Calculated properties

S1 Te1 Ti6 (Amm2), m/n superlattice, m = 1, n = 1 by HSE06 -> volume 16.5 Å³ per atom
Al1 Be4 Co1 (F-43m) by PET-OMat-S (machine-learned potential) -> volume 8.9 Å³ per atom
CuIrAl4 (Pmmn), 2 + 2 superlattice by r2SCAN -> volume 16.3 Å³ per atom
Al2 Ir1 Pt1 (Fm-3m), m/n superlattice, m = 1, n = 1 by r2SCAN -> volume 14.0 Å³ per atom
Co4 Si1 (I4/m) by PBEsol -> volume 10.3 Å³ per atom
Co1 La2 Ni1 (P-3m1), m/n superlattice, m = 3, n = 3 by PBEsol -> volume 21.6 Å³ per atom
Ir1 Mo1 Rh1 Ta1 (Pmmm) by HSE06 -> volume 15.0 Å³ per atom
lanthanum niobate (Cmc21) by MACE-MPA-0 (machine-learned potential) -> volume 14.2 Å³ per atom; vs experiment: LaNbO4 (C2/c): volume 13.85 Å³/atom (diffraction)
Co3 Mo1 Nb2 Ti2 (P4mm), m/n superlattice, m = 2, n = 2 by PBEsol -> volume 14.0 Å³ per atom
Rb1 S2 Sc1 (R3m) by PET-OMAD-S (machine-learned potential) -> volume 23.6 Å³ per atom; vs experiment: Rb1 S2 Sc1 (R-3m): volume 23.98 Å³/atom (293 K, diffraction)
SnPbSb2O4Cl2 (Amm2) by LDA -> volume 17.5 Å³ per atom
Ba1 O1 Sr1 Te1 (Pma2), m/n superlattice, m = 2, n = 2 by HSE06 -> volume 29.7 Å³ per atom
Ba2 Cu1 Pt1 Sb2 (P-6m2) by PET-MAD-S 1.6 (machine-learned potential) -> volume 29.6 Å³ per atom
Cu1 Li1 O2 Sr1 (Imma), m/n superlattice, m = 1, n = 1 by r2SCAN -> volume 14.2 Å³ per atom
In3 Ni2 (P-3m1) by PBEsol -> volume 17.3 Å³ per atom; vs experiment: volume 17.65 Å³/atom (diffraction)
aluminum nitride (F-43m) by PBEsol -> volume 10.5 Å³ per atom; vs experiment: AlN (P63mc): volume 10.43 Å³/atom (diffraction)